Simulation summary

According to PET-OMat-S (machine-learned potential), ordered Mg₀.₂₅Hg₀.₂₅Zn₀.₅S in R3m has a single-crystal elastic constant C44 of 20.58 GPa, a Poisson's ratio (Voigt–Reuss–Hill average) of 0.322, a longitudinal sound speed in the polycrystalline material of 4.505 km s⁻¹, a vt (polycrystal) of 2.308 km s⁻¹ and a Debye temperature from elastic wave velocities of 272.6 K.

At the PET-OMAD-S (machine-learned potential) level, ordered Zr₀.₇₅Ti₀.₂₅S₂ in R3̄m shows an excess enthalpy over a mechanical mixture of Fd3̄m TiS₂ and Fd3̄m ZrS₂ of 10.65 meV per atom.

According to BEEF-vdW, ordered Mg₀.₇₅Cd₀.₂₅O in Cmmm has a Hill shear modulus of 85.20 GPa, a Young's modulus E in the Hill approximation of 212.3 GPa, a Poisson's ratio (Voigt–Reuss–Hill average) of 0.246, a longitudinal sound speed in the polycrystalline material of 7.280 km s⁻¹ and a vt (polycrystal) of 4.225 km s⁻¹.

As measured, CdTe (F-43m) has a volume of 34.01 Å³/atom (diffraction). At the r2SCAN level, hexagonal CdTe shows a volume of 35.3 Å³ per atom.

At the r2SCAN level, LiLaOS in P4/nmm shows a unit cell dimension a of 4.010 Å, a c lattice constant of 8.740 Å, a theoretical density of 4.582 g/cm3 and an average nearest-neighbour interatomic distance of 2.405 Å.

According to PBEsol, LiNa₂AgI₄ in I4̄2m has a static dielectric constant ε0 of 5.0.

At the r2SCAN level, Ba3La3AlGa2Si3 in C2 shows a formation energy from the elements of -0.55 eV atom⁻¹.

Experimentally, GdNi2B2C (I4/mmm) has a saturation moment per atom of 1.2 μB (single crystal, in a saturating field, 1.5 K, extraction magnetometry). According to r2SCAN, GdNi₂B₂C in I4/mmm has a magnetic moment per atom of 1.21 μB/atom.

According to r2SCAN, ordered Mg₀.₇₅Zn₀.₂₅S₀.₅Se₀.₂₅Te₀.₂₅ in Pm has a formation energy from the elements of -1.30 eV atom⁻¹.

At the WC level, ordered PbSe₀.₆Te₀.₄ in Immm shows a formation energy from the elements of -0.51 eV atom⁻¹.

At the PBEsol level, TaMoRu₃Ag₃ in P6̄m2 shows a compression modulus of 238 GPa.

At the HSE06 level, ordered In₀.₈Al₀.₂P₀.₆As₀.₄ in R3m shows a calculated smallest valence-to-conduction band gap at the same k-point of 1.146 eV.

According to rev-vdW-DF2, TaIrGe in F-43m has a calculated smallest valence-to-conduction band gap at the same k-point of 1.649 eV.

According to PBEsol, Ag₂HfWO₆ in R3̄ has a calculated E_gap of 1.46 eV.

At the r2SCAN level, MnPbO₃ in R3̄ shows a lowest Γ-point phonon frequency excluding acoustic modes (imaginary reported as negative) of 85.43 1/cm.

According to PET-MAD-S 1.6+D3(BJ) (machine-learned potential), wurtzite BeO in P63mc (+0.75% biaxial strain in the (11-20) plane) has an elastic strain energy of 1.155 meV per atom and a half-trace of the in-plane stress tensor (compression negative) of 3.700 GPa.